First-principles data

DD-RSH-CAM predicts that O8SiTi3 [Immm] has a calculated VBM–CBM gap of 3.89 eV.
PBEsol predicts that the point defect Zn_Ga in Ba3Ga2Ge2 [Immm] (1/10 substitution) has a substitutional energy of 0.53 eV.
r2SCAN+rVV10 predicts that hexagonal GeSb4Te7 [P-3m1] has a lattice parameter along the a axis of 4.275 Å and a lattice parameter c of 23.84 Å. In the lab, it shows a = 4.23, c = 23.82 Å (trigonal layered 147 phase, single crystal, 300 K, powder XRD).
HISS predicts that the point defect Pb_Ag in AgCuGeTe4Zn [I-4] (1/4 substitution) has a mean density of states in a window of roughly ±0.4 eV centred on EF of 0.183 states/eV per atom.